Calculated properties

vdW-DF-cx run on AuC2Rb (space group P4/mmm, tetragonal) finished: mean atomic volume = 25.7 Å3/atom
optB88-vdW run on β-cristobalite O2Si (space group I-42d, tetragonal), -1% strain applied along the [110] axis finished: mean atomic volume = 13.4 Å3/atom [lab value: unstrained O2Si (P3121): volume = 12.58 Å³/atom (diffraction)]
HSE run on Ag4OSe (space group P4mm, tetragonal) finished: mean atomic volume = 23.5 Å3/atom
PET-OMAD-S (machine-learned potential) run on AlMoNb2 (space group P4_2/mmc, tetragonal) finished: mean atomic volume = 16.2 Å3/atom
AM05 run on BaNb2O6Sr (space group Fm-3m, cubic), P = 7.5 GPa finished: mean atomic volume = 12.9 Å3/atom
GGA-PBEsol run on BaRaTe6 (space group P-4, tetragonal) finished: mean atomic volume = 33.8 Å3/atom
OFR2 run on CuAu-ordered CuInS2 (space group P-4m2) finished: mean atomic volume = 20.9 Å3/atom [lab value: CuInS2 (I-42d): volume = 21.22 Å³/atom (diffraction)]
GGA-PBEsol run on CdSiY (space group P-62m, hexagonal) finished: mean atomic volume = 20.7 Å3/atom
r2SCAN+SOC run on AlCo3W2 (space group Cmmm, orthorhombic), -2.4% isotropic strain within the (001) plane finished: mean atomic volume = 12.0 Å3/atom
GGA-PBEsol run on Cu4Pt (space group C2/m, monoclinic) (remark: doubtful: it relaxed to a cell whose proportions differ from the given one's by over 8%) finished: mean atomic volume = 12.2 Å3/atom
r²SCAN run on Mn5NiSn2N2 (space group I4/mmm) finished: mean atomic volume = 13.4 Å3/atom
GGA-PBEsol run on CaCdK2P2 (space group P-4m2, tetragonal) finished: mean atomic volume = 27.0 Å3/atom
GGA-PBEsol run on C6Cu3FeN6 (space group P-31m, trigonal) finished: mean atomic volume = 16.3 Å3/atom
LDA run on diamond (C), -2.4% strain applied along the [111] axis finished: mean atomic volume = 5.4 Å3/atom [lab value: unstrained C (Fd-3m): volume = 5.67 Å³/atom (diffraction)]
r²SCAN run on In3N2P (space group P3m1, trigonal), +2% strain applied along the [11-20] axis finished: mean atomic volume = 18.7 Å3/atom
SevenNet-0 (machine-learned potential) run on MnNi2Ga (space group P4/mmm) (remark: doubtful: it relaxed to a cell whose proportions differ from the given one's by over 8%) finished: mean atomic volume = 12.1 Å3/atom
r²SCAN run on Ag2HgSiS2Se2 (space group Fmm2) finished: mean atomic volume = 24.1 Å3/atom
LDA run on O3SiZn (space group R-3c, rhombohedral) finished: mean atomic volume = 10.1 Å3/atom [lab value: O3SiZn (C2/c): volume = 11.05 Å³/atom (diffraction)]
GGA-PBEsol run on ordered Zn0.5Cd0.5O2 (space group P2_1/c, monoclinic) finished: mean atomic volume = 10.9 Å3/atom
HSE run on Cs2K2BeAs2 (space group R-3m) finished: mean atomic volume = 39.5 Å3/atom
AM05 run on Ag3Cd2 (space group Immm, orthorhombic) finished: mean atomic volume = 17.9 Å3/atom
r2SCAN-L run on CuHfSn (space group P-6m2, hexagonal) finished: mean atomic volume = 18.5 Å3/atom
PET-OMat-S (machine-learned potential) run on Ba2SnGe (space group C2) finished: mean atomic volume = 37.6 Å3/atom
PET-OMat-S+D3(BJ) (machine-learned potential) run on As4CdGa4Se (space group R3m, rhombohedral) finished: mean atomic volume = 24.0 Å3/atom